crystal	symmetry	case	measured	method	remark	result
AgCrTiS4	P2/m	-	-	DFT-HSE06	-	computed maximum bandgap in the neighbourhood of the Fermi energy 0.954 eV; computed energy gap between occupied and unoccupied states 0.954 eV; largest local magnetic moment (spin contribution) 2.919 μB
Mg3Sn5O8	Pm	V_{Sn}⁰ center (site 5 of 5), 32 atoms/cell	-	DFT-r2SCAN	-	computed maximum bandgap in the neighbourhood of the Fermi energy 0.570 eV; computed energy gap between occupied and unoccupied states 0.310 eV
ZnPbF6	R-3	Ga_{Zn} center, site fraction 1/4	-	DFT-HSE06	-	computed maximum bandgap in the neighbourhood of the Fermi energy 3.249 eV; computed energy gap between occupied and unoccupied states 0.000 eV
CsSnSb	P3m1	Bi_{Sb} center, site fraction 1/9	-	r2SCAN+D3(BJ)	-	computed maximum bandgap in the neighbourhood of the Fermi energy 0.341 eV; computed energy gap between occupied and unoccupied states 0.341 eV
geikielite (MgTiO3)	R-3	Pb_{Ti} center, site fraction 1/8	undoped MgTiO3 (geikielite, R-3): band gap = 3.7 eV	LC-ωPBE	-	computed maximum bandgap in the neighbourhood of the Fermi energy 10.03 eV; computed energy gap between occupied and unoccupied states 10.03 eV
zincblende CdS	F-43m	-	band gap = 2.4 eV (sphalerite)	DFT-HSE06	-	computed maximum bandgap in the neighbourhood of the Fermi energy 2.130 eV; computed energy gap between occupied and unoccupied states 2.130 eV
MgCd2ZnO4	C2/m	-	-	r2SCANh	-	computed maximum bandgap in the neighbourhood of the Fermi energy 2.016 eV; computed energy gap between occupied and unoccupied states 2.016 eV
YScO3	Pnma	La_{Sc} center, site fraction 1/8	YScO3 (phase not stated): band gap = 5.8 eV (film, co-sputtered on Ge)	CAM-B3LYP	-	computed maximum bandgap in the neighbourhood of the Fermi energy 9.148 eV; computed energy gap between occupied and unoccupied states 9.148 eV
CsNaSb	I4/mmm	Bi substituting for Sb, 1 in 10	-	DFT-r2SCAN	-	computed maximum bandgap in the neighbourhood of the Fermi energy 0.219 eV; computed energy gap between occupied and unoccupied states 0.219 eV
MgCd3Se2Te2	Cmm2	Sb_{Cd} center (site 1 of 2), site fraction 1/12	-	HSEsol	-	computed maximum bandgap in the neighbourhood of the Fermi energy 0.947 eV; computed energy gap between occupied and unoccupied states 0.591 eV; net spin magnetic moment per cell 1 μB; largest local magnetic moment (spin contribution) 0.337 μB
K2H2AlOF5	Cmcm	Ge_{Al} center, site fraction 1/4	-	DFT-HSE06	-	computed maximum bandgap in the neighbourhood of the Fermi energy 4.081 eV; computed energy gap between occupied and unoccupied states 1.779 eV; net spin magnetic moment per cell 1 μB; largest local magnetic moment (spin contribution) 0.297 μB
CdZn4S2Te3	Cm	V_{S}⁰ center (next to 4 Zn), 30 atoms/cell	-	MS-B86bl	-	computed maximum bandgap in the neighbourhood of the Fermi energy 1.107 eV; computed energy gap between occupied and unoccupied states 1.107 eV
antiferrodistortive SrTiO3	-	Re_{Sr} center, site fraction 1/8	SrTiO3 (perovskite, I4/mcm): band gap = 3.25 eV (single crystal, 8 K, time-gated photoluminescence)	optB88-vdW	doubtful: the moment doesn't fit the electron count, so bands are partly filled on this k-mesh	computed maximum bandgap in the neighbourhood of the Fermi energy 1.205 eV; computed energy gap between occupied and unoccupied states 0.000 eV
In4Al3P7	R3m	-	-	DFT (LDA)	-	computed maximum bandgap in the neighbourhood of the Fermi energy 0.971 eV; computed energy gap between occupied and unoccupied states 0.971 eV
SrTa4O11	P6_322	Si_{O} center (site 3 of 3), site fraction 1/22	-	r2SCANh	-	computed maximum bandgap in the neighbourhood of the Fermi energy 2.598 eV; computed energy gap between occupied and unoccupied states 1.308 eV
Cs2AuCuSe2	C2/m	neutral O interstitial, 36-atom cell	-	DSH	-	computed maximum bandgap in the neighbourhood of the Fermi energy 3.593 eV; computed energy gap between occupied and unoccupied states 3.593 eV